* stannite ZnCu2GeS4 in I-42m, tetragonal, (001) biaxial strain, ε = -1.5%: DFT (PBEsol) calculated band-gap energy 0.45 eV [lab value: unstrained ZnCu2GeS4 (stannite, I-42m): band gap 2.25 eV (300 K, direct)]
* tetragonal AuCoBa2N in P4/mmm, tetragonal, at p = 1.5 GPa: r2SCAN+rVV10 V/N 22.5 Å³/atom
* β-Ga2O3: HSEsol calculated minimum direct energy gap 4.102 eV [lab value: smallest direct gap 4.9 eV (β, ARPES)]
* SnGe3O4 in P1, +0.75% biaxial strain in the (001) plane: DFT (LDA) calculated band-gap energy 1.69 eV
* orthorhombic Cd3MgSeTe3 in Pmm2, orthorhombic, +2% [010] uniaxial strain, lateral dimensions fixed: PET-MAD-S 1.6 (machine-learned potential) E(ε) − E(0) 2.442 meV/atom, uniaxial tensile stress (negative in compression) 1.175 GPa
* OsSi4As4 in P1: hybrid DFT (HSE06) calculated minimum direct energy gap 2.305 eV
* rhombohedral Pb2ScLiO6 in R3, rhombohedral, -0.8% axial strain in the [11-20] direction: DFT (PBEsol) E(ε) − E(0) 0.350 meV/atom, uniaxial tensile stress (negative in compression) -1.106 GPa
* tetragonal SnInCu in P4/nmm, tetragonal: DFT (PBEsol) V/N 21.1 Å³/atom
* Si4GeSn3 in Cmm2, +3% biaxial strain in the (001) plane: DFT (r2SCAN) lowest optical phonon frequency at Γ (imaginary shown as negative) 65.42 cm^-1
* monoclinic ZrHfS4 in P2/m, monoclinic, (001) biaxial strain, ε = -1.6%: PET-MAD-S 1.6+D3(BJ) (machine-learned potential) V/N 21.9 Å³/atom
* K2HfCl4Br2 in I4/m, on the lattice of Rb2HfCl4Br2: DFT (r2SCAN) εs 7.4
* triclinic TaCsOBrCl3 in P1, triclinic: DFT (PBEsol) (remark: without LO-TO splitting) highest optical phonon frequency at Γ 570 cm^-1
* monoclinic CdPbBaO2Br2 in Cm, monoclinic: DFT (PBEsol) εs 14.0
* MgZn2Ir in Fm-3m: DFT (PBEsol) formation enthalpy -0.25 eV atom⁻¹
* tetragonal In2ZnSe4 in P-42m, tetragonal: DFT (LDA) calculated band-gap energy 0.88 eV [lab value: In2ZnSe4 (phase not stated): band gap 1.82 eV (one of three discrepant reported values)]
* MoPt2Zn in P4/mmm: rMS-RPBEl near-Fermi-level density of states (DOS, window half-width ≈ 0.2 eV) 0.504 states/eV per atom, Fermi-surface average of vF 5.066 10⁵ m/s
* trigonal Ti2C in P-3m1, trigonal: HSEsol near-Fermi-level density of states (DOS, window half-width ≈ 0.2 eV) 0.451 states/eV per atom, Fermi-surface average of vF 3.911 10⁵ m/s
* hexagonal Mo5WC6 in P-6m2, hexagonal: DFT (PBEsol) lowest optical phonon frequency at Γ (imaginary shown as negative) 97.43 cm^-1, 300 K lattice-scattering resistivity in the basal plane 7.584 micro-ohm cm, ρph(300 K) along c 10.73 micro-ohm cm, EPC constant λ 0.168, electronic MFP λe (T = 300 K) 22.95 nm
* rhombohedral CdMgSe2 in R3m, rhombohedral, -2.4% axial strain in the [0001] direction: hybrid DFT (HSE06) mean transverse normal strain 0.689 %
* monoclinic SrBaAsSbO6 in Cm, monoclinic: DFT (r2SCAN) (remark: doubtful) electron effective mass m* 0.41 m_0
* RuNiGaMg in Pmmm: r2SCAN+rVV10 near-Fermi-level density of states (DOS, window half-width ≈ 0.2 eV) 0.401 states/eV per atom, Fermi-surface average of vF 4.959 10⁵ m/s
* tetragonal Cu2Pd3W in P4/mmm, tetragonal: DFT (r2SCAN) density 12.60 g/cm3, mean nearest-neighbor separation 2.634 Å, cell parameter a 2.782 Å, c lattice constant 10.73 Å, average distance from the Pd site to its 12 nearest neighbors 2.700 Å
* tetragonal Y3O4I in P4/mmm, tetragonal: DFT (PBEsol) formation enthalpy -3.26 eV atom⁻¹
* monoclinic RhMg2 in C2/c, monoclinic: DFT (r2SCAN) EPC constant λ 0.272, electronic MFP λe (T = 300 K) 11.14 nm
* MgLuAlO4 in Imma: hybrid DFT (HSE06) calculated band-gap energy 5.01 eV
* wurtzite BP, +1.6% axial strain in the [11-20] direction: DFT (PBEsol) V/N 11.7 Å³/atom [lab value: unstrained BP (F-43m): volume 11.77 Å³/atom (diffraction)]
* trigonal Al2TaTi3N2 in P3m1, trigonal: OFR2 formation enthalpy -1.19 eV atom⁻¹
* monoclinic Zn2PbCs2S4 in C2/m, monoclinic: DFT (r2SCAN) (remark: without LO-TO splitting) highest optical phonon frequency at Γ 316 cm^-1
* SrTiF6 in Fm-3m: DFT (PBEsol) V/N 19.5 Å³/atom
* monoclinic HgCdPdRb2Cl8 in Cm, monoclinic: mBEEF (remark: doubtful: the cell and its end members may not have kept one structure) energy of mixing ΔE_mix (reference states: Rb2PdHg2Cl8 and Rb2PdCd2Cl8, both in space group C2/m) 2.717 meV/atom
* rhombohedral SnPb3S4 in R-3m, rhombohedral, (0001)-plane biaxial strain: +2.4%, cell clamped out of plane: SevenNet-0 (machine-learned potential) E(ε) − E(0) 10.01 meV/atom, average in-plane stress (σxx + σyy)/2 (tensile > 0) 2.399 GPa
* Ni2Si3 in P63/mmc: PET-OMat-S (machine-learned potential) elastic modulus C44 80.29 GPa, νH 0.332, aggregate compressional wave velocity VP 6.699 km s⁻¹, transverse acoustic velocity vT in polycrystalline form 3.363 km s⁻¹, θD from the mean sound velocity 476.3 K